Simulation summary

We ran PBE on Pb3SSeTe (I4mm) and found that its hole eff. mass (directional harmonic avg.) is 0.224 m_e. When Hf<sub>3</sub>GeO<sub>8</sub> (P2/m) (external pressure of 3 GPa) is calculated with PBE0@PBE, the calculated electronic band gap is 5.01 eV. When LaScO<sub>3</sub> (P3m1) is calculated with PBEsol, the cell volume per atom is 13.6 Å³/atom. Experiment gives LaScO3 (Pnma) a volume of 13.31 Å³/atom (diffraction). When 4H-Ge (P6<sub>3</sub>/mmc) is calculated with PBE, the C44 is 37.11 GPa, the Poisson's ratio (Voigt–Reuss–Hill average) is 0.209, the empirically estimated Vickers hardness is 6.471 GPa, the longitudinal sound speed in the polycrystalline material is 4.821 km/s, the v<sub>t</sub> (polycrystal) is 2.924 km/s and the Debye characteristic temperature from elastic data is 333.2 K. When Ge (Fd-3m) is measured, the Poisson's ratio is 0.207 (isotropic average of measured elastic constants) and the longitudinal speed of sound is 5400 m/s. When Ge (cubic, Fd-3m) is measured, the transverse speed of sound is 3.207 km/s (0 K). When Ge (diamond structure, Fd-3m) is measured, the Debye temperature is 370 K (approximate value). When Ge (diamond, Fd-3m) is measured, the Knoop hardness is 780 kgf/mm² (300 K). When ScIn<sub>4</sub>AlN<sub>6</sub> (Cm) (+2% [100] uniaxial strain, lateral dimensions fixed) is calculated with PBE, the energy relative to the unstrained structure is 3.725 meV atom⁻¹ and the uniaxial stress σ (positive in tension) is 4.192 GPa. When SnZnO2 (Cm) (at 12 GPa) is calculated with PET-OMat-S (machine-learned potential), the enthalpy with the R-3m phase taken as zero is -145.2 meV atom⁻¹. We ran PBEsol on NiCuIn (P3m1) (external pressure of 5 GPa) and found that its change in cell volume is -3.352 %. We ran PBEsol on cubic perovskite BaNbO<sub>3</sub> (Pm-3m) (under biaxial strain of -3% in the (001) plane, other dimensions fixed) and found that its near-Fermi-level density of states (DOS, window half-width ≈ 0.2 eV) is 0.223 states/eV per atom, its energy relative to the unstrained structure is 39.16 meV atom⁻¹ and its mean in-plane stress (negative in compression) is -16.57 GPa. We ran PBEsol on rock-salt ZrN (Fm-3m) and found that its cell volume per atom is 11.8 Å³/atom. Experiment gives it a volume of 11.99 Å³/atom (diffraction). When a 2D sheet of SnGeRhVTe<sub>6</sub> is calculated with optB86b-vdW, the maximum local spin moment is 1.904 Bohr magnetons. When Li3AgO3 (P42/mnm) is calculated with SevenNet-0 (machine-learned potential), the Hill shear modulus is 30.93 GPa, the Young's modulus (Voigt–Reuss–Hill average) is 80.23 GPa, the C11 is 114.3 GPa, the C12 is 43.93 GPa, the C13 is 46.17 GPa and the C33 is 93.93 GPa. When Li<sub>2</sub>HfWO<sub>6</sub> (C2) (uniaxial strain ε = +1.6% along [001]) is calculated with PBE, the cell volume per atom is 12.8 Å³/atom. We ran r²SCAN on Ga<sub>3</sub>PAs<sub>2</sub> (Cc) ((010) plane strained biaxially by +1.5%) and found that its hole eff. mass (directional harmonic avg.) is 0.154 m_e, its energy relative to the unstrained structure is 4.977 meV atom⁻¹ and its mean in-plane stress (negative in compression) is 2.492 GPa. We ran r²SCAN on In<sub>3</sub>PAs<sub>2</sub> (P3m1) and found that its formation enthalpy is -0.38 eV/atom. When In4TeSeS2 (No. 160) (shear strain of +2.25% between the [1-100] and [0001] directions) is calculated with PBE+D3(BJ), the mean nearest-neighbour (NN) spacing is 2.650 Å, the shortest In–X distance (X in the first shell) is 2.575 Å and the maximum first-shell bond length around indium is 2.800 Å. We ran GW (G0W0@PBE) on Ca5ZnO6 (P-3m1) and found that its calculated electronic band gap is 5.31 eV. We ran HSE06 on a sheet of TiS2 and found that its calculated lowest direct bandgap is 1.177 eV. When CdSiP<sub>2</sub> (I-42d) is calculated with r²SCAN, the hole eff. mass (directional harmonic avg.) is 0.288 m_e. As measured, it has a hole mass of 0.7 m_e (chalcopyrite). We ran rigid-ion Morse (force field) on polar orthorhombic ZrO<sub>2</sub> ((001) plane strained biaxially by +0.5%) and found that its energy relative to the unstrained structure is 1.093 meV atom⁻¹ and its mean in-plane stress (negative in compression) is 3.048 GPa. When ScCu<sub>2</sub>GaO<sub>4</sub> (C2/m) is calculated with SevenNet-0+D3(BJ) (machine-learned potential) (remark: without LO-TO splitting), the maximum zone-center phonon frequency (no LO-TO splitting) is 696 cm^-1. We ran AM05 on Li<sub>4</sub>Fe<sub>4</sub>As<sub>3</sub>Bi (P4mm) (non-spin-polarized) and found that its cell volume per atom is 15.0 Å³/atom. When GeSi2N4 (Cc) (+1% uniaxial strain along [010], other dimensions held) is calculated with PBE, the energy relative to the unstrained structure is 1.325 meV atom⁻¹ and the uniaxial stress σ (positive in tension) is 4.327 GPa. We ran PBE on MoMn<sub>3</sub>O<sub>8</sub> (P2/m) ((001) plane strained biaxially by -2%) and found that its maximum first-shell bond length around manganese is 1.957 Å and its strain perpendicular to the (001) plane is 2.256 %. We ran PBEsol on TiNiGeSi (Pmn2<sub>1</sub>) and found that its formation enthalpy is -0.49 eV/atom.